Simulation summary

We ran HSE on kozyrevskite (Cu4O(AsO4)2) and found that its maximum magnitude of the atomic-sphere moment μ(Cu) is 0.76 Bohr magnetons and its maximum magnitude of the atomic-sphere moment μ(O) is 0.15 Bohr magnetons.
When the calcium manganese chloride Ca3MnCl8 (#166) is calculated with HSE, the maximum magnitude of the atomic-sphere moment μ(Mn) is 4.54 Bohr magnetons.
We ran HSE on Cs2VCl3F (#71) and found that its maximum magnitude of the atomic-sphere moment μ(V) is 2.29 Bohr magnetons.
We ran HSE on the strontium nickel technetium oxide Sr3NiTc2O9 (#164) and found that its maximum magnitude of the atomic-sphere moment μ(Ni) is 1.73 Bohr magnetons, its maximum magnitude of the atomic-sphere moment μ(Tc) is 0.99 Bohr magnetons and its maximum magnitude of the atomic-sphere moment μ(O) is 0.13 Bohr magnetons.
When the francium iron fluoride FrFeF3 (#12) is calculated with HSE, the maximum magnitude of the atomic-sphere moment μ(Fe) is 3.51 Bohr magnetons.
When CrOF (#14) is calculated with HSE, the maximum magnitude of the atomic-sphere moment μ(Cr) is 2.37 Bohr magnetons.
We ran HSE on Ca2CrSbO6 (P21/m) and found that its maximum magnitude of the atomic-sphere moment μ(Cr) is 2.45 Bohr magnetons. In experiments on Ca2CrSbO6 (P21/c), the ordered moment is 2.6 μB (for Cr, low-temperature neutron powder diffraction).
We ran HSE on the lithium magnesium manganese fluoride Li2MgMnF6 (#146) and found that its maximum magnitude of the atomic-sphere moment μ(Mn) is 4.24 Bohr magnetons.